SCAN+rVV10 gives AgGaGeSe₄ (I-4) an energy of formation of -0.39 eV/atom. PET-OMAD-S (machine-learned potential) gives ordered In₀.₄Ga₀.₄Al₀.₂As (I-4m2) an elastic constant C44 of 38.78 GPa, a Poisson's ratio (Hill average) of 0.286, a Vickers hardness (empirical estimate) of 4.499 GPa, a longitudinal speed of sound in a polycrystal of 4.398 km/s, a transverse speed of sound in a polycrystal of 2.406 km/s and an elastic Debye temperature of 273.6 K. HSE06 gives PtAg (P63/mmc) a volume of 16.1 Å³/atom. PBEsol gives high-pressure clinoenstatite (magnesium metasilicate) (C2/c) (at 2 GPa) (remark: without LO-TO splitting) a top optical phonon of 1058 cm-1. Experiment gives MgSiO3 (R-3) at ambient pressure a highest zone-centre phonon of 802 cm⁻¹ (powder, 293 K, Raman spectroscopy). MACE-MPA-0 (machine-learned potential) gives YTaN₂O (Pmc2₁) a volume of 12.9 Å³/atom. GW (G₀W₀@r2SCAN) gives Al2PSb (R3m) (at 2 GPa) a theoretical smallest direct gap of 1.404 eV. r²SCAN predicts that TaRuP (F-43m) has a volume of 16.4 Å³/atom. r2SCAN+D3(BJ) gives 2H-niobium disulphide (+6.75% [1-100]/[0001] shear strain) (remark: without LO-TO splitting) a top optical phonon of 409 cm-1. As measured, unstrained NbS2 (3-layer polytype, R3m) has a highest zone-centre phonon of 450 cm⁻¹ (Raman spectroscopy). optPBE-vdW gives ordered Ba₀.₅Sr₀.₅WO₄ (I-4) an energy of formation of -2.90 eV/atom. PBEsol predicts that BaHfSb2O8 (P-3m1) has a volume of 17.7 Å³/atom. PET-OMat-S (machine-learned potential) predicts that LaPtAlSi2 (I4mm) has a shear modulus (Hill average) of 47.73 GPa, a Young's modulus (Hill average) of 124.6 GPa, an elastic constant C11 of 163.8 GPa, an elastic constant C12 of 59.52 GPa, an elastic constant C13 of 88.22 GPa and an elastic constant C33 of 167.4 GPa. PBEsol gives SnWO₅ (Cm) an energy of formation of -1.83 eV/atom. HSE12s gives ZrNiSi4 (R-3m) a theoretical band gap of 0.00 eV. HSE06 gives Ti₂PdAu (Fm-3m) a volume of 16.4 Å³/atom. r²SCAN gives VRhZn (P4/nmm) (-1% (001) biaxial strain) a strain normal to the (001) plane of 1.370 %. PBEsol predicts that BaCaBeSb₂ (Cmc2₁) (at 1 GPa) has a lowest optical phonon at the zone centre (negative if imaginary) of 54.15 cm⁻¹. DD-PBE0+SOC predicts that LiAgS (Cmme) has a theoretical band gap of 2.91 eV. HSE06 predicts that Mn₂IrGe (P4/mmm) has a theoretical band gap of 0.00 eV. PBEsol gives iridium dioxide (P4₂/mnm) ([100] axis strained uniaxially by -2%) (remark: without LO-TO splitting) a top optical phonon of 756 cm-1. Experiment gives unstrained IrO2 (rutile, P42/mnm) a highest zone-centre phonon of 752 cm⁻¹ (A1g, highest of Raman-active modes only, Raman scattering). r²SCAN gives ordered Ba₀.₅Sr₀.₅Au₂AgZn₂ (C2/m) (at 6 GPa) (remark: without LO-TO splitting) a top optical phonon of 198 cm-1. r²SCAN predicts that BePb₃STe₃ (R3m) has a volume of 34.3 Å³/atom. PET-OMAD-S (machine-learned potential) predicts that NbVRuC (P-6m2) has a bulk modulus of 250 GPa. r²SCAN predicts that AgIn₃P₂Te₂ (P-4m2) has a lowest optical phonon at the zone centre (negative if imaginary) of 25.08 cm⁻¹. OFR2 gives TiSnTe (P4/nmm) an energy of formation of -0.46 eV/atom. PBEsol gives theta-Al₂Cu (I4/mcm) a lattice constant a of 6.006 Å, a lattice constant c of 4.814 Å, a density of 4.495 g/cm³, a mean distance to the nearest neighbour of 2.509 Å and a mean distance from Cu to its 10 nearest neighbours of 2.530 Å. Measurements on Al2Cu (I4/mcm) find a = 6.066, c = 4.874 Å (θ (tetragonal)) and a density of 4.35 g/cm³. r²SCAN gives ordered Ga₀.₂₅Al₀.₇₅As₀.₂₅Sb₀.₇₅ (P3m1) (+2.4% uniaxial deformation along [0001], cell otherwise fixed) (remark: without LO-TO splitting) a top optical phonon of 338 cm-1. r²SCAN predicts that Pb2FeNbO6 (P4/mmm) has a volume of 12.8 Å³/atom. evGW0@r2SCAN predicts that KGeSb (P3m1) has a theoretical smallest direct gap of 0.709 eV. LDA gives Sr₃Ga₂Se₆ (I4/mmm) a density of states within about 0.4 eV of the Fermi level of 0.223 states/eV per atom. HSE06 gives GaBr₂I (P6₃/mmc) (remark: doubtful: it relaxed to a cell whose proportions differ from the given one's by over 8%) a theoretical band gap of 2.20 eV. GW (G₀W₀@HSE06) gives ordered CdGeAs₀.₅P₁.₅ (C2) a theoretical smallest direct gap of 1.575 eV. r²SCAN predicts that Sc₂TiZn₃ (Cmmm) has a density of 5.305 g/cm³, a mean distance to the nearest neighbour of 2.801 Å, a lattice constant a of 4.601 Å, a lattice constant b of 13.81 Å, a lattice constant c of 3.289 Å and a mean distance from the Zn site to its first shell of neighbours of 2.982 Å.